First-principles data

[LDA+SOC] Cu₃Pt (Pmm2, #25), -2% uniaxial deformation along [010]: density of states within about 0.2 eV of the Fermi level = 0.354 states/eV per atom, mean Fermi velocity = 5.653 10⁵ m/s
[r²SCAN] silver phosphate (P4̄3n, #218): onset of strong absorption (10 per μm) = 4.159 eV, reflectance at 589 nm = 12.53 %, refractive index at 589 nm = 2.094, extinction coefficient at 589 nm = 0.056, refractive index at 193 nm = 2.009, extinction coefficient at 193 nm = 0.944; vs experimental value: refractive index = 1.975 (powder, at 589 nm, grain immersion in index oils)
[GGA-PBEsol] AgPd₂Sr₂ (C2/c, #15): density of states within about 0.2 eV of the Fermi level = 0.327 states/eV per atom, shear modulus (Hill average) = 22.74 GPa, Young's modulus (Hill average) = 60.29 GPa, Poisson's ratio (Hill average) = 0.326, longitudinal speed of sound in a polycrystal = 3.546 km/s, transverse speed of sound in a polycrystal = 1.802 km/s
[DFT-LDA] BiNaO₆Pb₂ (C2/m, #12): calculated smallest direct gap = 0.876 eV
[rev-vdW-DF2] Mo₂Nb₂S₇Se (P3m1, #156): volume = 18.9 Å³/atom
[r²SCAN] ordered GaAs₀.₂Sb₀.₈ (I4̄, #82): mean distance to the nearest neighbour = 2.561 Å, lattice constant a = 9.545 Å, lattice constant c = 6.039 Å, mean distance from the Ga site to its 4 nearest neighbours = 2.616 Å
[GGA-PBEsol] Pu3Sn (P4mm), +1.5% biaxial strain in the (100) plane: volume = 23.8 Å³/atom
[vdW-DF3-opt1] InSiTe₃ (P3̄1m, #162), +3% shear deformation between [112̄0] and [11̄00]: calculated smallest direct gap = 0.576 eV
[PET-MAD-S 1.6+D3(BJ) (machine-learned potential)] C3H12GaN (R3m), at 8 GPa: lowest optical phonon at the zone centre (negative if imaginary) = -268.7 cm⁻¹
[PET-OMat-S (machine-learned potential)] Au₃CoNi₁₂ (P4/mmm, #123): energy of formation = 0.06 eV/atom
[GGA-PBEsol] FeNb₆Sb₂ (P6̄2m, #189) (remark: without LO-TO splitting): top optical phonon = 256 cm-1
[GGA-PBEsol] CoPd₅ (P6̄m2, #187) (remark: doubtful): magnetocrystalline anisotropy (positive for an easy axis) = 0.046 meV/atom, magnetocrystalline anisotropy per volume (positive for an easy axis) = 0.530 MJ/m³, orbital moment of the most magnetic element = 0.108 μB